Simulation summary

| Formula | Symmetry | Case | Theory | Remark | Result | expt. |
|---|---|---|---|---|---|---|
| C10H6O2 | P-1 | - | rVV10 | - | calculated band gap 2.72 eV | - |
| α-Mg2C3 | - | under 12 GPa | B3LYP | - | calculated band gap 2.87 eV | - |
| CrTiAs2 | Pmc21 | lattice fixed to that of TiMoAs2 | DFT (PBEsol) | - | mean distance to the nearest neighbour 2.470 Å; mean distance from the Cr site to its 6 nearest neighbours 2.516 Å | - |
| In6O | R-3m | - | DFT (r2SCAN) | - | density 5.465 g/cm³; mean distance to the nearest neighbour 2.375 Å; lattice constant a 8.336 Å; lattice constant c 21.36 Å; mean distance from the In site to its first shell of neighbours 2.848 Å | - |
| Ir7Ge2Si2 | P3m1 | - | r2SCAN+rVV10 | - | calculated band gap 0.00 eV | - |
| NbMn2NiO6 | P1 | - | r2SCAN+rVV10 | - | hole mass (harmonic mean over directions) 3.193 m_e; largest spin moment on one atom 4.165 μB | - |
| La2NiCuSi4 | Amm2 | - | DFT (PBEsol) | - | density of states within about 0.2 eV of the Fermi level 0.284 states/eV per atom | - |
| Zr4HfSiN2 | P-6m2 | +2.4% biaxial strain in the (0001) plane | DFT (LDA) | - | density of states within about 0.2 eV of the Fermi level 0.655 states/eV per atom | - |
| As3N5 | C2/c | under 5 GPa | DFT (PBEsol) | - | volume 14.5 Å³/atom | - |
| Cu3Ru2Mo3 | R32 | - | hybrid DFT (HSE06) | - | bulk modulus 220 GPa | - |
| Ti2WS6 | P-31m | - | SCAN | - | net magnetic moment 0.22 μB/atom | - |
| stannite ZnCu2GeSe4 | - | (100) biaxial strain, ε = +1% | DFT (LDA) | - | calculated band gap 0.00 eV | unstrained ZnCu2GeSe4 (tetragonal): band gap 1.63 eV |
| Pd12Cr | Im-3 | - | DFT (PBEsol) | not the ground state | elastic constant C44 45.65 GPa; largest spin moment on one atom 1.613 μB; Poisson's ratio (Hill average) 0.366; longitudinal speed of sound in a polycrystal 4.729 km/s; transverse speed of sound in a polycrystal 2.172 km/s; elastic Debye temperature 296.9 K | - |
| ordered NbSe0.5S0.5 | Fmm2 | - | DFT (PBEsol) | - | volume 16.2 Å³/atom | - |
| PdTiGe | Pnma | under 20 GPa | DFT (PBEsol) | - | calculated band gap 0.00 eV | - |
| AlCrF6 | R-3 | - | MACE-MPA-0 (machine-learned potential) | - | volume 12.7 Å³/atom | - |
| HoSCl | Pmmn | - | LDA (VWN) | - | largest spin moment on one atom 3.753 μB | - |
| AlRhU | P-62m | under uniaxial strain of +0.75% in the [0001] direction | DFT (r2SCAN) | - | net magnetic moment 0.74 μB/atom | unstrained AlRhU (P-62m): saturation moment per atom 0.35 μB (single crystal, 2 K, SQUID magnetometry) |
| Fe4Pd3Pt2 | Imm2 | - | DFT (PBEsol) | - | density of states within about 0.2 eV of the Fermi level 1.020 states/eV per atom; spin polarisation near the Fermi level -56.92 %; largest spin moment on one atom 2.930 μB | - |
| Ag5Co6Ir | Cmmm | - | DFT (PBEsol) | - | volume 13.5 Å³/atom | - |
| pyrite-type CoPS | - | - | DFT (r2SCAN) | - | shear modulus (Hill average) 139.2 GPa; Young's modulus (Hill average) 323.4 GPa; elastic constant C11 396.3 GPa; elastic constant C12 40.98 GPa; elastic constant C44 118.2 GPa | - |
| ZnRu3Ta8 | P4/mmm | - | DFT (LDA) | - | calculated band gap 0.00 eV | - |
| KO3Br | P21/m | lattice fixed to that of KO3Cl | hybrid DFT (HSE06) | - | calculated smallest direct gap 5.748 eV | - |
| NbMoTi2O8 | C222 | -4.5% biaxial strain in the (001) plane | DFT (r2SCAN) | doubtful: the average over energy may be far from the value at the Fermi level itself, and can even change the other way | density of states within about 0.4 eV of the Fermi level 0.223 states/eV per atom | - |
| CoRuMoNb | F-43m | - | DFT (PBEsol) | doubtful | density of states within about 0.2 eV of the Fermi level 1.580 states/eV per atom; largest spin moment on one atom 0.478 μB | - |
| CrLiRb2H6 | P-3m1 | - | mTASK | - | mean electron effective mass 2.14 m_e | - |
| Ta2HgO6 | P42/mnm | - | vdW-DF2 | doubtful: it includes the strain energy of another functional's geometry | formation energy -2.54 eV/atom | - |
| PtPd2Zn6 | C2/m | -1.5% biaxial strain in the (001) plane | SevenNet-l3i5 (machine-learned potential) | - | volume 14.5 Å³/atom | - |
| Zn4SSe2Te | C222 | - | DFT (r2SCAN) | - | hole mass (harmonic mean over directions) 0.337 m_e | - |
| C22H18B2 | P21/c | under 4 GPa | rVV10 | - | volume 7.7 Å³/atom | C22H18B2 (P21/c) at ambient pressure: volume 9.31 Å³/atom (108 K, diffraction) |
| Al2Ir2FeMnZr2 | P-4m2 | - | DFT (PBEsol) | - | volume 14.6 Å³/atom | - |
| Mg2Co5Fe | I4/mmm | - | MACE-MPA-0 (machine-learned potential) | - | shear modulus (Hill average) 56.14 GPa; Young's modulus (Hill average) 146.9 GPa; elastic constant C11 234.2 GPa; elastic constant C12 49.08 GPa; elastic constant C13 115.8 GPa; elastic constant C33 134.3 GPa | - |